{"formula": "gallium aluminum antimonide GaAl₂Sb₃", "sg": "P3m1", "case": "biaxially strained by +2.4% in the (101̄0) plane, cell otherwise fixed", "xc": "GGA-PBEsol", "remark": "without LO-TO splitting", "highest zone-center phonon [cm⁻¹]": 303}
{"formula": "MgSnSi2O7", "sg": "C2", "xc": "GGA-PBE", "remark": "without LO-TO splitting", "highest zone-center phonon [cm⁻¹]": 1109}
{"formula": "ordered Cd₀.₂Zn₀.₈O", "sg": "I4̄m2", "xc": "PET-OMat-S (machine-learned potential)", "remark": "without LO-TO splitting", "highest zone-center phonon [cm⁻¹]": 507}
{"formula": "Cu3Au-type TiPt₃", "case": "biaxially strained by -1.2% in the (001) plane", "xc": "MACE-MPA-0 (machine-learned potential)", "remark": "without LO-TO splitting", "highest zone-center phonon [cm⁻¹]": 192}
{"formula": "InSbSe₃", "sg": "R3m", "case": "biaxially strained by -0.75% in the (0001) plane", "xc": "MACE-MPA-0+D3(BJ) (machine-learned potential)", "remark": "without LO-TO splitting", "highest zone-center phonon [cm⁻¹]": 220}
{"formula": "GaAlP2", "sg": "P3m1", "case": "at 2 GPa", "xc": "MS2", "remark": "without LO-TO splitting", "highest zone-center phonon [cm⁻¹]": 462}
{"formula": "molybdenum(IV) telluride", "case": "sheet, +1% in-plane biaxial strain", "xc": "PET-OMat-S (machine-learned potential)", "remark": "without LO-TO splitting", "highest zone-center phonon [cm⁻¹]": 289}
{"formula": "2H-carborundum", "sg": "P6₃mc", "case": "biaxially strained by +3% in the (0001) plane, cell otherwise fixed", "xc": "GGA-PBE", "remark": "without LO-TO splitting", "highest zone-center phonon [cm⁻¹]": 786, "measured": "unstrained SiC (3-layer polytype, F-43m): highest zone-centre phonon 795 cm⁻¹ (Raman)"}
{"formula": "AlCu", "sg": "P-6m2", "case": "+2.4% biaxial strain in the (0001) plane", "xc": "vdW-DF2", "remark": "without LO-TO splitting", "highest zone-center phonon [cm⁻¹]": 275}
{"formula": "AuAgTe4", "sg": "P2/c", "case": "+1.5% uniaxial strain along [010]", "xc": "PET-OMAD-S+D3(BJ) (machine-learned potential)", "remark": "doubtful: it relaxed to a cell whose proportions differ from the given one's by over 8%; without LO-TO splitting", "highest zone-center phonon [cm⁻¹]": 152, "measured": "unstrained AuAgTe4 (P2/c): highest zone-centre phonon 158 cm⁻¹ (300 K, polarized Raman)"}
{"formula": "MgZnO2", "sg": "R-3m", "case": "+2% uniaxial strain along [0001]", "xc": "r²SCAN", "remark": "without LO-TO splitting", "highest zone-center phonon [cm⁻¹]": 629}
{"formula": "lutetium orthoaluminate", "sg": "R3c", "case": "biaxially strained by +0.8% in the (0001) plane", "xc": "GGA-PBEsol", "remark": "without LO-TO splitting", "highest zone-center phonon [cm⁻¹]": 732}